Calculated properties

Compound  Space group  Case  Method  Result  lab value
NbOBrI  -  freestanding sheet, +1.5% in-plane biaxial strain  DFT (PBEsol)  computed min. direct gap 0.957 eV  -
Ca3RuCrO6  C2/c  -  DFT (r2SCAN)  net spin moment 0.18 μ_B/atom  -
trigonal LaYO<sub>3</sub> (lanthanum yttriate)  P-3m1, no. 164  (10-10) in-plane biaxial strain of -0.5%  MACE-MPA-0 (machine-learned potential)  lowest q = 0 optical phonon frequency ν<sub>opt</sub> (minus sign if imaginary) 67.93 cm^-1  -
rhombohedral Ti<sub>3</sub>WCo<sub>8</sub>  R3m, no. 160  -  EAM (force field)  cell volume per atom 13.0 Å3/atom  -
tetragonal MnPbF<sub>6</sub>  P4/mmm, no. 123  -  DFT (PBE)  net spin moment 0.48 μ_B/atom  -
tellurium-I  -  (11-20) in-plane biaxial strain of -1.5%  PBE+D3(BJ)  cell volume per atom 31.3 Å3/atom  unstrained Te (P3221): volume = 33.77 Å³/atom (diffraction)
monoclinic Cr<sub>2</sub>HfTiN<sub>4</sub>  P2/m, no. 10  +3.6% [100]/[010] shear strain  DFT (PBE)  DOS within ~0.2 eV of E<sub>F</sub> 0.255 states/eV per atom; degree of spin polarisation around E<sub>F</sub> -69.34 %; largest on-site spin moment 2.329 μB; strain energy 6.467 meV per atom; shear stress σ<sub>s</sub> 5.923 GPa  -
tetragonal Ba<sub>2</sub>CeWS<sub>6</sub>  P4/mmm, no. 123  -  PET-OMat-S (machine-learned potential)  polycrystalline shear modulus in the Voigt-Reuss-Hill approximation 27.00 GPa; Hill-averaged Young's modulus 70.64 GPa; elastic modulus C<sub>11</sub> 111.3 GPa; elastic modulus C<sub>12</sub> 34.91 GPa; elastic modulus C<sub>13</sub> 32.11 GPa; elastic modulus C<sub>33</sub> 132.0 GPa  -